Computed values

[DFT-r2SCAN] Ca4V2O9 [P-3c1, no. 165]: volume = 12.4 Å³/atom
[DFT-r2SCAN] PuSbTe [P4/nmm, no. 129]: volume = 29.2 Å³/atom
[r2SCAN+rVV10] rock-salt hafnium(IV) carbide [Fm-3m, no. 225]: volume = 12.4 Å³/atom
[DFT-r2SCAN] CdZn3S4 [P-43m, no. 215]: volume = 20.9 Å³/atom
[DFT-HSE06] Mg3Al2Se6 [R-3m, no. 166]: volume = 23.6 Å³/atom
[r2SCAN+rVV10] K3In4Bi4 [Immm]: volume = 34.3 Å³/atom
[DFT-HSE06] Lu3BO6 [Cmc21, no. 36]: volume = 11.6 Å³/atom
[DFT-r2SCAN] Cd2SeS [P3m1, no. 156]: volume = 27.0 Å³/atom
[DFT-HSE06] Ag2BeSiTe4 [I-4, no. 82]: volume = 28.1 Å³/atom
[DFT-r2SCAN] Sc3IrAg2 [Cmmm, no. 65]: volume = 18.7 Å³/atom
[DFT-r2SCAN] beta′-AgZn [Pm-3m]: volume = 15.5 Å³/atom; vs experimental value: volume = 15.72 Å³/atom (diffraction)
[DFT-r2SCAN] TaSi2 [I4/mmm]: volume = 14.5 Å³/atom; vs experimental value: TaSi2 (P6422): volume = 14.47 Å³/atom (diffraction)